First-principles data

Q: What does PBEsol give for SrGa2B2N [I4/mmm, tetragonal]?
A: The calculated band gap is 0.00 eV.

Q: What does PET-MAD-S 1.6+D3(BJ) (machine-learned potential) give for MgZnSi2P4 [I-4, tetragonal]?
A: The formation energy is -0.45 eV/atom.

Q: What does PBEsol give for AgHg2Cu3 [P-3m1, trigonal]?
A: The formation energy is 0.09 eV/atom.

Q: What does PBEsol give for Pb2CrO4 [I4/mmm, tetragonal]?
A: The lowest optical phonon at the zone centre (negative if imaginary) is -26.33 cm⁻¹.

Q: What does PBEsol give for Ga4Al2As5P [Cm, monoclinic]?
A: The Vickers hardness (empirical estimate) is 6.364 GPa, the longitudinal speed of sound in a polycrystal is 5.294 km/s, the transverse speed of sound in a polycrystal is 3.031 km/s and the elastic Debye temperature is 356.3 K.

Q: What does PBEsol give for FeCoGe4 [Cmmm, orthorhombic]?
A: The density of states within about 0.4 eV of the Fermi level is 0.498 states/eV per atom, the spin polarisation near the Fermi level is 9.15 % and the largest spin moment on one atom is 0.258 μB.

When LiSi (I41/a) is measured, the volume is 15.70 Å³/atom (293 K, diffraction).
Q: What does r²SCAN+D3(BJ) give for LiSi [P3m1, trigonal]?
A: The volume is 16.9 Å³/atom.

Task: estimate the r²SCAN+D3(BJ) result for Zr3SSe5 [P3m1, trigonal] (at 2 GPa).
Answer: lowest optical phonon at the zone centre (negative if imaginary) 28.12 cm⁻¹

Task: estimate the PBEsol result for Al4NAs3 [Amm2] (+1.5% biaxial strain in the (001) plane).
Answer: energy relative to the unstrained cell 2.301 meV/atom and mean in-plane stress, positive in tension 1.302 GPa

Q: What does PBEsol give for GaAlN2 [R-3m, rhombohedral] (at 9 GPa)?
A: The lowest optical phonon at the zone centre (negative if imaginary) is 145.1 cm⁻¹, the mean lattice thermal conductivity at 300 K is 17.51 W/(m K), the lattice thermal conductivity across the c axis at 300 K is 20.10 W/(m K), the lattice thermal conductivity along the c axis at 300 K is 12.33 W/(m K) and the mean lattice thermal conductivity at 300 K with a single isotope of each element is 17.66 W/(m K).

Q: What does SevenNet-l3i5 (machine-learned potential) give for LaScCu2O2Te2 [P4mm, tetragonal] (on the lattice of LuScCu2O2Te2) (remark: without LO-TO splitting)?
A: The highest zone-center phonon is 461 cm-1.

Task: estimate the PET-MAD-S 1.6 (machine-learned potential) result for CdInGaSnAs4 [I-4, tetragonal].
Answer: bulk modulus 56 GPa

Q: What does PBEsol give for B3AlP3As [Amm2, orthorhombic] (at 4.5 GPa)?
A: The volume is 13.7 Å³/atom.

Q: What does r2SCAN give for TiNH [F-43m]?
A: The calculated smallest direct gap is 0.790 eV.

Task: estimate the SevenNet-l3i5 (machine-learned potential) result for RuPt [R-3m, rhombohedral].
Answer: lowest optical phonon at the zone centre (negative if imaginary) 52.59 cm⁻¹

Task: estimate the HISS result for GeS2 [P3121, trigonal] (-1.5% biaxial strain in the (0001) plane).
Answer: calculated smallest direct gap 3.537 eV, energy relative to the unstrained cell 2.331 meV/atom and mean in-plane stress, positive in tension -1.118 GPa

Q: What does r2SCAN give for Y2ZnAl [Fm-3m, cubic]?
A: The electrons' mean free path at 300 K is 6.886 nm.

Q: What does PBEsol give for Rh3Ag2Sb [P-3m1, trigonal] (-1.2% biaxial strain in the (0001) plane) (remark: without LO-TO splitting)?
A: The highest zone-center phonon is 229 cm-1.

Q: What does r2SCAN give for BaSrMnWO6 [F-43m]?
A: The volume is 13.4 Å³/atom.

Measurements on unstrained NiAl (Pm-3m) find a density of 5850 kg/m³.
Q: What does r2SCAN give for B2 NiAl [Pm-3m] (+1% uniaxial strain along [110])?
A: The density is 6.032 g/cm³, the mean distance to the nearest neighbour is 2.476 Å, the shortest distance from Al to its first shell of neighbours is 2.476 Å, the longest distance from Al to its first shell of neighbours is 2.492 Å and the mean transverse strain is -0.237 %.

Measurements on unstrained InCuS2 (chalcopyrite, I-42d) find a band gap of 1.5 eV (298 K).
Task: estimate the HSE06 result for InCuS2 [P3m1] (on the lattice of YCuS2).
Answer: calculated smallest direct gap 1.216 eV

Task: estimate the r2SCAN result for AlGaZnO4 [R3m].
Answer: static dielectric constant 13.2

Task: estimate the QSGW result for RbMgAgTe2 [I-4m2] (+1% uniaxial strain along [001]).
Answer: calculated smallest direct gap 3.123 eV

In experiments on Ba3V2O8 (R-3m) at ambient pressure, the volume is 15.70 Å³/atom (diffraction).
Q: What does vdW-DF3-opt1 give for gurimite (Ba3V2O8) (at 8 GPa)?
A: The volume is 14.4 Å³/atom.

Q: What does r2SCAN give for Li2CdSnSe2Te2 [C2]?
A: The volume is 29.4 Å³/atom.

Task: estimate the r2SCAN result for Au3AsTe4 [I-42m, tetragonal] (+2.25% biaxial strain in the (001) plane).
Answer: lowest optical phonon at the zone centre (negative if imaginary) 21.98 cm⁻¹

Task: estimate the r2SCAN result for Ir5Al4Ge [P4/mmm, tetragonal] (-1% uniaxial strain along [110]) (remark: doubtful: the k-mesh, or the interpolation on it, may be too coarse; without LO-TO splitting).
Answer: highest zone-center phonon 433 cm-1

Q: What does PET-OMat-S (machine-learned potential) give for Cu2GeSTe2 [Imm2, orthorhombic] (+1.5% uniaxial strain along [001])?
A: The energy relative to the unstrained cell is 0.510 meV/atom and the uniaxial stress, positive in tension is 0.467 GPa.

Q: What does r2SCAN give for MnCu2Sb [Fm-3m]?
A: The density of states within about 0.2 eV of the Fermi level is 0.413 states/eV per atom, the mean Fermi velocity is 5.166 10⁵ m/s, the spin polarisation near the Fermi level is -21.28 % and the largest spin moment on one atom is 4.095 μB.

Q: What does r²SCAN+D3(BJ)-ATM give for BrF5 [Cmc21, orthorhombic] (at 4.5 GPa)?
A: The volume is 12.5 Å³/atom.

Q: What does PBEsol give for Sn3Si3N8 [R-3m, rhombohedral]?
A: The formation energy is -0.43 eV/atom.

Q: What does PET-OMAD-S (machine-learned potential) give for Ga2AlBN4 [P-42m]?
A: The shear modulus (Hill average) is 137.0 GPa, the Young's modulus (Hill average) is 340.8 GPa, the elastic constant C11 is 357.1 GPa, the elastic constant C12 is 156.7 GPa, the elastic constant C13 is 160.8 GPa and the elastic constant C33 is 322.1 GPa.